{"compound": "MoTa4NbC6", "space_group": "No. 156", "method": "optB86b-vdW", "volume per atom [A^3/atom]": 11}
{"compound": "CuIn2AsSe2", "space_group": "I-4m2", "system": "-3% biaxial strain in the (001) plane", "method": "MACE-MPA-0 (machine-learned potential)", "volume per atom [A^3/atom]": 26}
{"compound": "PbSn2S2Se", "space_group": "No. 36", "method": "PET-MAD-S 1.6 (machine-learned potential)", "volume per atom [A^3/atom]": 28}
{"compound": "MgTe", "space_group": "No. 160", "system": "+0.5% biaxial strain parallel to (0001)", "measured": "unstrained MgTe (P63mc): volume = 32.42 Å³/atom (diffraction)", "method": "GGA-PBEsol", "volume per atom [A^3/atom]": 34}
{"compound": "MoGe", "space_group": "No. 221", "method": "r²SCAN", "volume per atom [A^3/atom]": 15}
{"compound": "MgBeGe2P4", "space_group": "I-4", "system": "-1.2% biaxial strain in the (001) plane", "method": "HSE", "volume per atom [A^3/atom]": 19}
{"compound": "AgHg2InTe3Se", "space_group": "Cm", "method": "MS0", "volume per atom [A^3/atom]": 32}
{"compound": "CaMgPCl", "space_group": "No. 166", "method": "HSE06+D3", "volume per atom [A^3/atom]": 24}